Simulation summary

Nb2TiC2 in C2/c / DFT (r2SCAN) / electrical resistivity at 300 K 55.1 μΩ-cm
chromous orthosilicate in Fddd, temperature: 300 / Boltzmann equation in the hybrid HSE06 / average phonon linewidth-to-frequency ratio at room temperature from the Boltzmann transport equation with HSE06 1.35 %
Y2Ge2O7 in P43212 / r2SCAN with independent particles and HSE06's gap, at 589 nm / birefringence Δn at 589 nm for a photon energy below the direct gap 0.020 / index of refraction at λ = 589 nm (if hν is below the direct bandgap) 1.84
YFeAl4 in Pmma / DFT (r2SCAN) / calculated electronic band gap 0.00 eV
Bi4Te3S3 in R3m / derived from AMSET without the carriers' screening of phonons (r2SCAN's bands fitted to HSE06's, with spin-orbit coupling), and from the phonons' Boltzmann equation (r2SCAN+D4) / figure of merit zT at 600 K and optimal hole doping, with κ_l scaled from its 300 K value 0.125
chalcopyrite zinc silicon diarsenide / PBEsol, with HSE06's band energies / weighted mobility of holes 140 cm²/(V s) / hole mobility perpendicular to the c axis in a tetragonal, trigonal or hexagonal crystal 550 cm²/(V s)
Sc4SiS2 in Cmc21 / anisotropic Eliashberg theory in r2SCAN / anisotropic Eliashberg T_c (r2SCAN, with any spin-orbit correction) 0.3 K
kesterite copper zinc tin sulphide / AMSET without the carriers' screening of phonons (r2SCAN's bands fitted to HSE06's, with spin-orbit coupling) / ratio of POP to total scattering rate for holes in the pristine crystal at T = 600 K 92 % / AMSET p-type PF_best/PF_worst at 600 K and the optimal doping for the best axis 1.0 / doping-optimised p-type AMSET power factor along the most favourable axis at 600 K 36.1 μW/(cm K²) / electrical conductivity σ computed with AMSET for 10¹⁹ cm⁻³ hole doping at 600 K 29 S/cm / μ_h (p = 10¹⁹ cm⁻³, 600 K, AMSET) 18 cm²/(V s)
Ga4Ca3 in Immm / linear response in r2SCAN / electron-phonon mass enhancement parameter λ 0.43
Ga4MnZnS8 in P-4 / hybrid DFT (HSE06) / calculated electronic band gap 3.48 eV
AlNiCo3Ge3 in R3 / DFT (r2SCAN) / calculated electronic band gap 0.00 eV
Sn3CuZr5 in P63/mcm / DFT (r2SCAN) / crystallographic density D_x 7.65 g/cm³ / energy above the convex hull of competing phases -16 meV/atom / cohesive energy 5.28 eV/atom / DOS at E_F 0.75 per eV per atom
α-manganese(II) molybdate in C2/m / hybrid DFT (HSE06) / calculated direct band gap 3.36 eV
Al3Ag2La in P6/mmm / DFT (r2SCAN) / ΔH_f -0.41 eV/atom
In6Ni4Y in I-42m / DFT (r2SCAN) / G 56 GPa / elastic modulus (E) 142 GPa
Nb3Te4 in P63/m / r2SCAN+rVV10 / compression modulus 66 GPa; vs experimental value: bulk modulus 70 GPa (synchrotron powder X-ray diffraction in a diamond anvil cell)